Simulation summary

## Lu₂Pt₈GaSb (space group R3m)
SevenNet-0 (machine-learned potential) results
lowest optical phonon at the zone centre (negative if imaginary): -54.57 cm⁻¹

## ordered W₀.₅Mo₀.₅Se₂ (space group P6̄m2), -1.2% biaxial strain in the (0001) plane
LDA results
lowest optical phonon at the zone centre (negative if imaginary): 30.53 cm⁻¹

## Mg₂ZnCl₆ (space group C2/m)
MACE-MPA-0+D3(BJ) (machine-learned potential) results
lowest optical phonon at the zone centre (negative if imaginary): 82.61 cm⁻¹

## Al3GaN4 (space group Pm)
PET-MAD-S 1.6 (machine-learned potential) results
lowest optical phonon at the zone centre (negative if imaginary): 180.1 cm⁻¹

## Zn3SSeTe (space group P3m1)
SevenNet-l3i5 (machine-learned potential) results
lowest optical phonon at the zone centre (negative if imaginary): 26.01 cm⁻¹

## W₂ReO₉ (space group Cmmm)
PET-OMat-S (machine-learned potential) results
lowest optical phonon at the zone centre (negative if imaginary): 72.07 cm⁻¹

## RuFeTe₂Se₂ (space group P2/m), +1.5% biaxial strain in the (100) plane, other dimensions held
PBE results
remark: doubtful
lowest optical phonon at the zone centre (negative if imaginary): 106.8 cm⁻¹

## InS (space group C2/m), +3% biaxial strain in the (010) plane, other dimensions held
PBE+D3(BJ) results
lowest optical phonon at the zone centre (negative if imaginary): 59.29 cm⁻¹

## GaAlAsSb (space group P3m1)
SevenNet-0 (machine-learned potential) results
lowest optical phonon at the zone centre (negative if imaginary): 62.67 cm⁻¹

## Al3GaO6 (space group Cm)
PBEsol results
lowest optical phonon at the zone centre (negative if imaginary): 155.3 cm⁻¹

## CsRbClI (space group P4mm), -3.6% biaxial strain in the (001) plane, other dimensions held
PBEsol results
lowest optical phonon at the zone centre (negative if imaginary): 21.53 cm⁻¹
mean electronic relative permittivity: 2.713
long-wavelength refractive index (mean over directions): 1.647
birefringence (extraordinary less ordinary index): -0.024

## ordered Si₂.₂₅Ge₀.₇₅N₄ (space group P1), -1% biaxial strain in the (100) plane
r2SCAN results
lowest optical phonon at the zone centre (negative if imaginary): 158.0 cm⁻¹
mean electronic relative permittivity: 4.177
long-wavelength refractive index (mean over directions): 2.044

## CdHgSSe (space group P3m1)
vdW-DF-cx results
lowest optical phonon at the zone centre (negative if imaginary): 25.74 cm⁻¹

## zinc-blende GaAs (space group F4̄3m), -4.5% uniaxial strain along [111]
bond-order (force field) results
lowest optical phonon at the zone centre (negative if imaginary): 311.7 cm⁻¹

## LiCH3O3 (space group Pna21), -0.5% biaxial strain in the (001) plane
PBE+D3(BJ) results
lowest optical phonon at the zone centre (negative if imaginary): 50.65 cm⁻¹

## rock-salt LaP (space group Fm3̄m), -2.4% biaxial strain in the (001) plane
RPBE results
lowest optical phonon at the zone centre (negative if imaginary): 119.8 cm⁻¹

## LuSc₂AlN₄ (space group I4̄m2)
PET-MAD-S 1.6 (machine-learned potential) results
lowest optical phonon at the zone centre (negative if imaginary): -155.4 cm⁻¹

## rutile GeO₂ (space group P4₂/mnm), -0.5% biaxial strain in the (001) plane
PBE+D3(BJ)-ATM results
lowest optical phonon at the zone centre (negative if imaginary): 144.1 cm⁻¹
mean electronic relative permittivity: 4.502
long-wavelength refractive index (mean over directions): 2.122
experimental value: unstrained GeO2 (P42/mnm): electronic permittivity = 4.4 (along c); unstrained GeO2 (tetragonal, rutile, P42/mnm): refractive index = 2.05

## LaOCl (space group P4/nmm), on the lattice of YOCl
r2SCAN results
lowest optical phonon at the zone centre (negative if imaginary): 132.9 cm⁻¹
mean electronic relative permittivity: 4.375
long-wavelength refractive index (mean over directions): 2.091
birefringence (extraordinary less ordinary index): -0.020

## NaLuSe₂ (space group R3̄m)
optB88-vdW results
lowest optical phonon at the zone centre (negative if imaginary): 106.3 cm⁻¹

## SnGeSi₂Te₈ (space group P3)
MACE-MPA-0 (machine-learned potential) results
lowest optical phonon at the zone centre (negative if imaginary): -52.04 cm⁻¹

## 3R-CuRhO₂, +1.5% biaxial strain in the (0001) plane
PBEsol results
lowest optical phonon at the zone centre (negative if imaginary): 135.8 cm⁻¹

## Bi₂S₃ (space group R3̄m), +1.5% biaxial strain in the (0001) plane
PET-MAD-S 1.6+D3(BJ) (machine-learned potential) results
lowest optical phonon at the zone centre (negative if imaginary): 39.24 cm⁻¹

## NaPSSe (space group R3m)
PBE results
lowest optical phonon at the zone centre (negative if imaginary): -102.0 cm⁻¹
mean electronic relative permittivity: 14.40
long-wavelength refractive index (mean over directions): 3.795